C7H10O6 (P21): calculated and measured properties

Volume. Measurements give 9.11 Å³/atom (293 K, diffraction). Calculations give 8.17 Å³/atom with r2SCAN+rVV10.